Computed values

According to DFT-PBE, Na2PNbS6 in R3 has a formation energy of -0.6 eV/atom. According to DFT-PBE, intermetallic Sn4Cu3Au in P-3m1 has a density of states within about 0.4 eV of the Fermi level of 0.364 states/eV per atom. At the RPBE level, B20 NiSi shows a density of states within about 0.4 eV of the Fermi level of 0.383 states/eV per atom. At the DFT (LDA) level, the (11-20) face of Ge2SbAuTe5 in P3m1 (4.2 Å thick film) shows an ionization potential of 4.5 eV. According to DFT-PBE, the (100) face of WMoGe2Si2 in Cmmm (9.3 Å thick film) has a density of states within about 0.2 eV of the Fermi level of 0.555 states/eV per atom. At the PBE0@PBE level, WO2 (tungsten oxide) in P6_3/mmc shows a computed band gap of 2.4 eV. According to DFT-PBEsol, a zinc atom occupying a silicon lattice site (Zn_Si) (next to 1 Co, 3 Ni and 3 Pt) in CoPt2NiSi2 (cobalt platinum nickel silicide) in R3m (with 12.5% zinc) has a density of states within about 0.4 eV of the Fermi level of 0.598 states/eV per atom. According to PW91, Au substituting for Co (site 1 of 4) in Fe3Co4Ni5 in Pmm2 (25% Au) has a density of states within about 0.4 eV of the Fermi level of 0.818 states/eV per atom, a spin polarisation near the Fermi level of -50.53 %, a net spin moment of the cell of 16.03 μB and a largest spin moment on one atom of 2.876 μB. According to DFT-PBEsol, an atomically thin sheet of Sn2Pt2S7Se in Cm (thickness 1 layer) (remark: doubtful) has an electron affinity of 4.8 eV. According to DFT-PBEsol, the (001) face of Ti3Sn2Sb2 (titanium tin antimonide) in C2/m (16.1 Å thick film) has a density of states within about 0.2 eV of the Fermi level of 0.822 states/eV per atom. According to DFT-r2SCAN, an antimony atom occupying a tellurium lattice site (Sb_Te) (next to 6 Ge) in Ge2As2Te5 in P-3m1 (1-in-20 replacement) (remark: doubtful: it includes the strain energy of another functional's geometry) has a substitution energy of 0.7 eV. According to DFT-r2SCAN, a sheet of Ti4S4TeSe3 (remark: doubtful) has a work function of 5.4 eV. At the DFT-PBE level, a phosphorus atom occupying a tellurium lattice site (P_Te) (3-fold site) in a sheet of GeSb2Se2Te2 (1-in-8 replacement) (remark: doubtful) shows a work function of 5.0 eV. According to WC, the (100) face of tetragonal LaOCl in P4/nmm (10.3 Å thick film) (remark: doubtful: it includes the strain energy of another functional's geometry) has a surface energy of 0.8 J/m2. According to DFT-PBEsol, Co in Fm-3m has a density of states within about 0.2 eV of the Fermi level of 1.142 states/eV per atom, a mean Fermi velocity of 3.742 10⁵ m/s, a spin polarisation near the Fermi level of -73.81 % and a largest spin moment on one atom of 1.612 μB. In experiments on Co (cubic close-packed (fcc), nanocrystalline, Fm-3m), the ordered moment is 1.8 μB (film, 21.6 nm, for Co, 300 K, SQUID magnetometry). At the DFT-PBEsol level, GeSiC in P3m1 shows a volume of 14 Å³/atom. According to DFT-r2SCAN, TiNbAl6 in P4/mmm has a lattice constant a of 3.822 Å and a lattice constant c of 8.585 Å. According to PBE+D3(BJ), Al2CS in Cm ((11-20) biaxial strain ε∥ = -1.6%, ordered-cell indexing) has a computed widest gap near the Fermi level of 1.565 eV and a computed gap between filled and empty levels of 1.565 eV. At the DFT-HSE06 level, HfSnS4 (hafnium tin sulfide) in P-3m1 shows a computed widest gap near the Fermi level of 1.907 eV and a computed gap between filled and empty levels of 1.907 eV. According to DFT-PBE, Cs2PbCdBr6 in P4/mmm has a density of 4.512 g/cm³, a mean distance to the nearest neighbour of 3.085 Å, a lattice constant a of 8.171 Å, a lattice constant c of 5.870 Å and a mean distance from Br to its 2 nearest neighbours of 2.904 Å. According to PBE+D3(BJ), a copper atom occupying a zinc lattice site (Cu_Zn) in SnZnTe2 (tin zinc telluride) in R3m (1-in-7 replacement) has a computed gap between filled and empty levels of 0.000 eV. According to HSE06@PBE, the (001) face of Zn2Te3O8 in C2/c (17.3 Å thick film) has an electron affinity of 2.2 eV. According to HSE06@PBE, an atomically thin sheet of trigonal SbI3 (thickness 1 layer) has an ionization potential of 6.5 eV. According to DFT-PBEsol, a slab model of the (0001) surface of Sb (thickness ≈ 11 Å, Bi substituted for the outermost Sb) (remark: doubtful) has a work function of 4.0 eV.